1. trigonal HgSe (mercuric selenide) (P3221): r²SCAN (remark: without LO-TO splitting) ω_max(Γ) 227 1/cm; vs lab value: HgSe (F-43m): highest zone-centre phonon = 132 cm⁻¹ (far-infrared reflectivity)
2. monoclinic In4Al2NAs5 (Pm): MACE-MPA-0 (machine-learned potential) (remark: without LO-TO splitting) ω_max(Γ) 449 1/cm
3. trigonal Pd2In3 (P-3m1), -2% strain applied along the [11-20] axis: PBEsol (remark: doubtful: the k-mesh, or the interpolation on it, may be too coarse; without LO-TO splitting) ω_max(Γ) 184 1/cm
4. CsAgSnCl6 (P312): LDA (remark: without LO-TO splitting) ω_max(Γ) 289 1/cm